Simulation summary

At the DFT (LDA) level, tetragonal RhFeReTi (P4mm, no. 99) shows a volume of 13.1 Å³ per atom.

At the DFT-PBEsol level, AlB2-type NbB2 (P6/mmm) (+1.2% biaxial strain in the (0001) plane) shows a lowest optical phonon at the zone centre (negative if imaginary) of 426.8 cm⁻¹.

At the MACE-MPA-0 (machine-learned potential) level, trigonal VNb4HfN6 (P3m1, no. 156) (remark: without LO-TO splitting) shows a highest zone-center phonon frequency of 498 cm⁻¹.

According to SevenNet-0 (machine-learned potential), monoclinic Co2PAs2Cl (P21, no. 4) has a bulk modulus of 93 GPa.

At the TPSS level, a nanosheet of NbInN2Br2 (remark: doubtful) shows an electron affinity of 4.65 eV.

At the PET-OMat-S (machine-learned potential) level, monoclinic ordered InP0.5As0.5 (Pm, no. 6) shows an elastic Debye temperature of 260.8 K.

According to DFT (r2SCAN), tetragonal ordered Si0.75Sn0.25 (P-4m2, no. 115) has a shear modulus (Hill average) of 51.87 GPa, a Young's modulus (Hill average) of 127.6 GPa, an elastic constant C11 of 154.9 GPa, an elastic constant C12 of 28.34 GPa and an elastic constant C13 of 52.21 GPa.

At the LAK level, monoclinic NiCo2VSi2 (P21/m, no. 11) (under uniaxial strain of +1% in the [001] direction, other dimensions fixed) shows a density of states within about 0.4 eV of the Fermi level of 0.755 states/eV per atom.

At the DFT (r2SCAN) level, wurtzite GaN (P63mc) (+1% biaxial strain in the (0001) plane) shows a theoretical smallest direct gap of 2.243 eV. Measurements on unstrained GaN (P63mc) find a band gap of 3.39 eV (bulk).

According to WC, rhombohedral CrNaSe2 (R-3m, no. 166) (+1.5% strain applied along the [1-100] axis) has a largest spin moment on one atom of 2.871 μB. When unstrained CrNaSe2 (R-3m) is measured, the ordered moment is 2.3 μB (for Cr, neutron diffraction).

According to rSCAN, orthorhombic ordered Zr0.25Ti0.75Si (Pmm2, no. 25) has a density of states within about 0.2 eV of the Fermi level of 0.441 states/eV per atom.

According to PET-OMAD-S (machine-learned potential), orthorhombic MoTiSi4 (Amm2, no. 38) (-1.6% strain applied along the [100] axis) has a volume of 13.8 Å³ per atom.

At the DFT (r2SCAN) level, rock-salt CaS (Fm-3m, no. 225) shows a volume of 23.2 Å³ per atom. Experimentally, CaS (Fm-3m) has a volume of 23.03 Å³/atom (diffraction).

At the revTPSS level, trigonal SnMg4SiO8 (P3m1, no. 156) (+1% strain applied along the [0001] axis) shows a volume of 11.5 Å³ per atom.

According to PET-OMat-S (machine-learned potential), trigonal Be2MgP2 (P-3m1, no. 164) has a lowest optical phonon at the zone centre (negative if imaginary) of 159.6 cm⁻¹.

At the DFT (r2SCAN) level, CsMgI3 (P63/mmc) shows a hole mass (harmonic mean over directions) of 0.996 m_e.

According to PBE+D3(BJ), Ga2TeSe (P-3m1) (-3.6% uniaxial strain along [0001]) has a mean transverse strain of 0.513 %.

At the DFT (r2SCAN) level, orthorhombic FePdLi2F7 (Imma, no. 74) shows a net magnetic moment of 0.27 μB per atom.

At the PET-OMat-S (machine-learned potential) level, orthorhombic NiCoGeSi (Pmn21, no. 31) (-1.2% biaxial strain parallel to (001)) shows an energy relative to the unstrained cell of 2.895 meV/atom and a mean in-plane stress, positive in tension of -3.102 GPa.

According to DFT (LDA), Sn3As4 (P-43m) has a volume of 27.1 Å³ per atom.

At the PET-OMat-S (machine-learned potential) level, orthorhombic AlMgB2C2 (Pmm2, no. 25) shows a formation energy of 0.27 eV per atom.

At the r²SCAN+rVV10 level, monoclinic ScLuO3 (C2/m, no. 12) (remark: doubtful: it includes the strain energy of another functional's geometry) shows a formation energy of -3.93 eV per atom.

According to WC, hexagonal TiRuCN (P63mc, no. 186) has a density of states within about 0.2 eV of the Fermi level of 0.438 states/eV per atom.

According to DFT-PBE, tetragonal ordered Al0.5In0.5As (P4/mmm, no. 123) has a volume of 21.5 Å³ per atom.

According to DFT-PBEsol, cubic CaF2 (Fm-3m, no. 225) has a theoretical band gap of 7.18 eV. When it is measured, the band gap is 12.11 eV (fluorite, 298 K).

At the DFT-PBE level, trigonal TiCaO2S (P3m1, no. 156) shows a volume of 14.2 Å³ per atom.

According to DFT (LDA), TiSiN2O (P21) (+4.5% biaxial strain in the (001) plane) has an energy relative to the unstrained cell of 30.40 meV/atom and a mean in-plane stress, positive in tension of 8.191 GPa.

According to DFT-PBEsol, a nanosheet of GaS (in-plane εxx = εyy = +1.5%) has a theoretical smallest direct gap of 2.229 eV.

According to revTPSS, orthorhombic Y3GeN3O2 (Fmm2, no. 42) has a mean electron effective mass of 0.68 electron masses.

According to rev-vdW-DF2, trigonal Ge2BiGaS5 (P3m1, no. 156) has a volume of 21.2 Å³ per atom.

At the TPSS level, orthorhombic MoW3Ta2N6 (Amm2, no. 38) shows a volume of 10.5 Å³ per atom.

According to CHGNet 0.3.0+D3(BJ) (machine-learned potential), KYS2 (R-3m) (at 3 GPa) (remark: without LO-TO splitting) has a highest zone-center phonon frequency of 249 cm⁻¹.